InNi2O6Sb (space group R3, #146), -2% biaxial strain in the (0001) plane by r2SCAN -> maximum local spin moment 1.590 μB; vs experiment: InNi2O6Sb (R3): ordered moment = 1.89 μB (for Ni, at 1.7 K, by neutron diffraction, on a powder)
wurtzite AlN (space group P63mc) by HSE06 -> calculated VBM–CBM gap 5.55 eV; vs experiment: band gap = 6.2 eV (wurtzite, 300 K, direct)
wurtzite MgO (space group P63mc, #186) by rigid-ion Morse (force field) -> ΔE (vs. P42/mnm phase) -31.03 meV atom⁻¹
C2NbSi (space group P63mc, #186), at 20 GPa by PBE -> near-Fermi-level density of states (DOS, window half-width ≈ 0.2 eV) 0.403 states/eV per atom
HNiSnSr (space group P4/nmm, #129), +1.2% biaxial strain in the (100) plane by vdW-DF2 -> near-Fermi-level density of states (DOS, window half-width ≈ 0.2 eV) 0.343 states/eV per atom
As2Cl2Li3Sb (space group Fmm2, #42), at 3 GPa by RPBE -> calculated VBM–CBM gap 0.00 eV
AlB2-type TaB2 (space group P6/mmm), +3.38% shear strain between [11-20] and [1-100] by PBE -> average nearest-neighbour interatomic distance 1.983 Å, smallest first-neighbour distance of tantalum 2.426 Å, largest Ta–ligand distance in the first coordination shell 2.461 Å
NiAs-type BiNi (space group P63/mmc, #194), +2% uniaxial strain along [0001], other dimensions held by r2SCAN (remark: without LO-TO splitting) -> highest-frequency Γ mode without LO–TO splitting 190 cm⁻¹
crednerite (CuMnO2) by PBE+U (remark: not the ground state) -> maximum local spin moment 3.820 μB; vs experiment: ordered moment = 3.03 μB (for Mn, roughly, at 4 K, by neutron diffraction, on a powder)
HfZrS2Se2, sheet, +1% biaxial strain in its plane by optB88-vdW -> calculated VBM–CBM gap 0.87 eV
LaNbO4 (space group Cmmm, #65) by PBE -> calculated lowest direct bandgap 2.371 eV; vs experiment: LaNbO4 (monoclinic fergusonite, C2/c): band gap = 4.35 eV (powder, UV-vis diffuse reflectance)
Ba2CuHgO4 (space group P4/mmm, #123), +1.5% biaxial strain in the (001) plane by MACE-MPA-0 (machine-learned potential) -> softest optical mode frequency at q = 0 (negative if unstable) 37.58 cm⁻¹
S2SeTi3 (space group P-6m2, #187) by PET-OMat-S (machine-learned potential) -> incompressibility 126 GPa
tetragonal BLiO2, -0.5% uniaxial strain along [001] by PBEsol -> softest optical mode frequency at q = 0 (negative if unstable) 301.4 cm⁻¹, average electronic part of the relative permittivity 2.969, zero-frequency electronic refractive index (directional average) 1.723, optical anisotropy Δn (n_e − n_o) 0.019
AuPd (space group R-3m, #166), +1.6% biaxial strain in the (0001) plane by r2SCAN -> near-Fermi-level density of states (DOS, window half-width ≈ 0.2 eV) 0.582 states/eV per atom, Fermi velocity averaged over the Fermi surface 5.294 10⁵ m/s, energy relative to the unstrained structure 5.720 meV atom⁻¹, ⟨σ_∥⟩ (tension positive) 3.360 GPa
HfSnO4 (space group Cmmm), -1.5% uniaxial strain along [010], other dimensions held by HSE06@PBE -> calculated lowest direct bandgap 3.987 eV
MnP-type NiSi (space group Pnma, #62) by PBEsol -> largest Si–ligand distance in the first coordination shell 2.659 Å
H-phase AlCTi2 by LDA -> near-Fermi-level density of states (DOS, window half-width ≈ 0.2 eV) 0.351 states/eV per atom
GeHfO4 (space group Cmmm) by PBEsol -> incompressibility 228 GPa; vs experiment: GeHfO4 (I41/a): bulk modulus = 242 GPa (high-pressure angle-dispersive powder X-ray diffraction)
Ge5Si9 (space group R3m, #160), +3% biaxial strain in the (10-10) plane, other dimensions held by PBE -> average nearest-neighbour interatomic distance 2.429 Å, smallest first-neighbour distance of silicon 2.414 Å, largest Si–ligand distance in the first coordination shell 2.495 Å
AgAuCu4Sn4 (space group Pm, #6) by LDA -> average Cu-site bond length (11 nearest neighbors) 2.765 Å
RuRhAl2 (space group Fm-3m) by PBE -> near-Fermi-level density of states (DOS, window half-width ≈ 0.2 eV) 0.292 states/eV per atom, Fermi velocity averaged over the Fermi surface 7.854 10⁵ m/s, VRH shear modulus G 117.8 GPa, VRH-averaged elastic modulus E 296.0 GPa, elastic modulus C11 363.1 GPa, elastic modulus C12 121.8 GPa
CdTe by MACE-MPA-0+D3(BJ) (machine-learned potential) -> VRH shear modulus G 10.53 GPa, VRH-averaged elastic modulus E 28.93 GPa, elastic modulus C11 44.88 GPa, elastic modulus C12 34.85 GPa, elastic modulus C44 17.22 GPa, ν (Hill average) 0.374; vs experiment: shear modulus = 14.2 GPa, Young's modulus = 37 GPa (zincblende), C11 = 53 GPa (zincblende), C12 = 36.8 GPa (298 K), C44 = 19.94 GPa (zincblende, 298 K), Poisson's ratio = 0.41 (zincblende)
In2Ga2P3As (space group Cm) by PBEsol -> softest optical mode frequency at q = 0 (negative if unstable) 49.45 cm⁻¹
BaIrMgO4 (space group I4mm, #107) by PBEsol -> mass density 7.550 g cm⁻³, average nearest-neighbour interatomic distance 2.043 Å, lattice parameter along the a axis 3.893 Å, c-axis lattice parameter 12.13 Å, average Mg-site bond length (9 nearest neighbors) 2.550 Å
LiZn (space group Pm-3m, #221) by PW91 -> near-Fermi-level density of states (DOS, window half-width ≈ 0.2 eV) 0.301 states/eV per atom
C2SiTi (space group P3m1, #156), -3% uniaxial strain along [0001] by GW (G0W0 from PBE) -> calculated lowest direct bandgap 1.813 eV
BGeMn2 (space group Pmn21, #31) by PBEsol -> near-Fermi-level density of states (DOS, window half-width ≈ 0.2 eV) 0.702 states/eV per atom, degree of spin polarisation around E_F -19.93 %, maximum local spin moment 1.818 μB
HgPb6S8Zn (space group P2/m, #10) by SevenNet-l3i5 (machine-learned potential) -> incompressibility 29 GPa
V2WMoTe8 (space group P3m1), +1% biaxial strain in the (0001) plane by rev-vdW-DF2 -> volume per atom 25.5 Å3/atom
BGaPSb (space group R3m, #160) by PET-OMAD-S (machine-learned potential) (remark: without LO-TO splitting) -> highest-frequency Γ mode without LO–TO splitting 681 cm⁻¹
N2ScTi (space group Pmmn, #59) by r2SCAN -> near-Fermi-level density of states (DOS, window half-width ≈ 0.2 eV) 0.307 states/eV per atom